Computed values

Formula	Space group	Case	Functional	Remark	Result	measured
B2 FeCo	-	-	EAM (force field)	-	incompressibility 188 GPa	bulk modulus = 188 GPa (300 K)
Rb3Ag3Bi2	P-6m2, #187	constrained to the K3Ag3Bi2 lattice	DFT-PBEsol	-	DOS near E_F (about ±0.2 eV) 0.168 states/eV per atom	-
BaCa2PbO	P4/mmm, #123	+1% biaxial strain parallel to (100)	DFT-PBEsol	without LO-TO splitting	ω_max(Γ) 285 cm⁻¹	-
hexagonal lanthanum oxysulphide	-	under biaxial strain of +2.4% in the (11-20) plane, other dimensions fixed	optB88-vdW	-	energy difference ΔE with respect to the unstrained lattice 15.81 meV per atom; direction-averaged in-plane stress σ_ip (positive for tension) 5.038 GPa	-
IrPtSi2	P21/m, #11	-0.75% biaxial strain parallel to (001)	DFT-PBE	-	average volume per atom 14.8 Å³ per atom	-
tantalum(IV) telluride	-	isolated sheet	DFT-PBE	without LO-TO splitting	ω_max(Γ) 203 cm⁻¹	-
Sr2TiRuO6	I4/m, #87	+1.2% biaxial strain parallel to (001)	SevenNet-0 (machine-learned potential)	-	average volume per atom 12.5 Å³ per atom	-
RbOH	P21/m	+0.75% biaxial strain in the (010) plane	DFT (LDA)	-	electron band mass 0.39 mₑ	-
Pd3Fe	Pm-3m, #221	constrained to the Ni3Fe lattice	DFT-PBE	-	DOS near E_F (about ±0.2 eV) 0.971 states/eV per atom; average band velocity magnitude at E_F 3.219 10⁵ m/s; degree of spin polarisation around E_F -47.24 %; Voigt–Reuss–Hill shear modulus 165.5 GPa; Hill-averaged Young's modulus 453.9 GPa; single-crystal elastic constant C11 699.0 GPa	-
NaMnAs	P4/nmm, #129	-	DFT-PBE	not the ground state	DOS near E_F (about ±0.2 eV) 0.705 states/eV per atom; degree of spin polarisation around E_F -17.20 %; max. atomic spin moment m_s 2.098 μB	ordered moment = 4 μB (tetragonal Cu2Sb-type, powder, for Mn, neutron diffraction)
titanium monoaluminide	R-3m, #166	-	SCAN	-	average volume per atom 16.6 Å³ per atom	-
Sn3GeSi2N8	Pm	+1% uniaxial strain along [001]	DFT-PBE	-	average volume per atom 13.9 Å³ per atom	-